Simulation summary

With r²SCAN, we obtain for NaSnS2 (I-42m) (remark: without LO-TO splitting) a highest-frequency Γ mode without LO–TO splitting of 345 cm^-1.
As measured, BiSBr (Pnma) has a highest zone-centre phonon of 287 cm⁻¹ (at room temperature, by Raman spectroscopy, on crystals). Calculations on BiSBr (Pnma) with r2SCAN+rVV10 (remark: without LO-TO splitting) yield a highest-frequency Γ mode without LO–TO splitting of 290 cm^-1.
Calculations on SrTiSiO5 (C2/c) with r²SCAN (remark: without LO-TO splitting) yield a highest-frequency Γ mode without LO–TO splitting of 966 cm^-1.
Measurements on KSeCN (P21/c) find a highest zone-centre phonon of 2074 cm⁻¹ (powder, Raman). Calculations on KSeCN (R3m) with r2SCAN+rVV10 (remark: without LO-TO splitting) yield a highest-frequency Γ mode without LO–TO splitting of 2103 cm^-1.